Task: estimate the GFN1-xTB (tight binding) result for WMo3S8 (space group Imm2) (remark: doubtful: it relaxed to a cell whose proportions differ from the given one's by over 8%).
Answer: bulk modulus 56 GPa

Q: What does PET-OMat-S (machine-learned potential) give for InGa₄P₅ (space group R3m, no. 160)?
A: The bulk modulus is 71 GPa.

Task: estimate the WC result for cubic ScN.
Answer: bulk modulus 213 GPa
In the lab, it shows a bulk modulus of 221 GPa (powder, synchrotron XRD in a diamond anvil cell to 53.9 GPa).

Q: What does MACE-MPA-0 (machine-learned potential) give for Li₄CuCoO₄ (space group P2/m, no. 10)?
A: The bulk modulus is 82 GPa.

Task: estimate the GGA-PBEsol result for thortveitite-type Sc₂Si₂O₇.
Answer: bulk modulus 167 GPa

Task: estimate the PBE+D3(BJ) result for LuTlPI (space group R3m, no. 160).
Answer: bulk modulus 25 GPa

Q: What does MACE-MPA-0 (machine-learned potential) give for Bi₅Sb₃ (space group R3m, no. 160)?
A: The bulk modulus is 32 GPa.

Q: What does GFN1-xTB (tight binding) give for wurtzite InP (space group P63mc)?
A: The bulk modulus is 68 GPa.
Experiment gives InP (zincblende, F-43m) a bulk modulus of 71.1 GPa (single crystal, 300 K, from measured elastic constants, ultrasonic wave velocities).

Task: estimate the optB88-vdW result for WSe2 (space group P63/mmc) (on the lattice of WS2).
Answer: bulk modulus 113 GPa
In the lab, unstrained WSe2 (P63/mmc) shows a bulk modulus of 72 GPa.

Task: estimate the PET-OMat-S (machine-learned potential) result for GaAlN2 (space group R3m).
Answer: bulk modulus 180 GPa

Q: What does PET-MAD-S 1.6 (machine-learned potential) give for Y₄Sc₃InN₈ (space group P2/m, no. 10)?
A: The bulk modulus is 165 GPa.

Q: What does GGA-PBE give for beta-Pd₃Mg?
A: The bulk modulus is 130 GPa.

Q: What does PET-OMat-S (machine-learned potential) give for CeRhCd2In3 (space group P-4m2)?
A: The bulk modulus is 65 GPa.

Q: What does GGA-PBE give for MgCuSn (space group F-43m)?
A: The bulk modulus is 64 GPa.

Task: estimate the PET-MAD-S 1.6+D3(BJ) (machine-learned potential) result for CdTe (space group P6₂22, no. 180).
Answer: bulk modulus 45 GPa
Experimentally, CdTe (zincblende, F-43m) has a bulk modulus of 42 GPa.

Q: What does PET-MAD-S 1.6 (machine-learned potential) give for KNaTiF₆ (space group F4̄3m, no. 216)?
A: The bulk modulus is 38 GPa.

Task: estimate the GGA-PBE result for LaMoGe₃ (space group P6₃/mmc, no. 194).
Answer: bulk modulus 104 GPa

Task: estimate the LDA result for AgLi (space group P4/mmm, no. 123).
Answer: bulk modulus 59 GPa

Task: estimate the PET-OMat-S (machine-learned potential) result for Mo₂CoNi (space group Pmmm, no. 47).
Answer: bulk modulus 238 GPa

Q: What does MACE-MPA-0 (machine-learned potential) give for Nb₂CrSi₆ (space group C222, no. 21)?
A: The bulk modulus is 207 GPa.

Task: estimate the GGA-PBEsol result for Cd₃HgS₄ (space group P4̄3m, no. 215) (constrained to the Cd₃HgSe₄ lattice).
Answer: bulk modulus 32 GPa

Task: estimate the LDA result for cubic PbTiO3 (space group Pm-3m) (started as Pm-3m).
Answer: bulk modulus 207 GPa
Experimentally, PbTiO3 (tetragonal perovskite, P4mm) has a bulk modulus of 82.4 GPa (Birch-Murnaghan fit, K0' assumed 4.0, X-ray diffraction compression).

Task: estimate the PET-MAD-S 1.6 (machine-learned potential) result for B2 MgAg.
Answer: bulk modulus 65 GPa
As measured, it has a bulk modulus of 66.2 GPa (single crystal, 250 K, adiabatic).

Task: estimate the GGA-PBEsol result for Cs₂AgInBr₃Cl₃ (space group Cmmm, no. 65).
Answer: bulk modulus 25 GPa

Task: estimate the MACE-MPA-0 (machine-learned potential) result for Zn₅MnSe₂Te₄ (space group Cm, no. 8).
Answer: bulk modulus 47 GPa

Q: What does SevenNet-0 (machine-learned potential) give for Hf2VCN2 (space group P-3m1)?
A: The bulk modulus is 286 GPa.

Q: What does PET-OMat-S (machine-learned potential) give for In2PAs (space group P-4m2)?
A: The bulk modulus is 53 GPa.

Q: What does PET-OMAD-S (machine-learned potential) give for InGaAs₂N₄ (space group P3m1, no. 156)?
A: The bulk modulus is 124 GPa.

Q: What does PET-OMat-S (machine-learned potential) give for LiMgNdHg (space group F4̄3m, no. 216) (remark: not the ground state)?
A: The bulk modulus is 39 GPa.

Task: estimate the PET-OMAD-S (machine-learned potential) result for CSi₉ (space group I4̄m2, no. 119).
Answer: bulk modulus 101 GPa

Task: estimate the PET-MAD-S 1.6 (machine-learned potential) result for Pb₃GeSn₂ (space group P3m1, no. 156).
Answer: bulk modulus 39 GPa

Task: estimate the PET-OMAD-S (machine-learned potential) result for Mg₃Hg₂ZnS₆ (space group P3m1, no. 156).
Answer: bulk modulus 59 GPa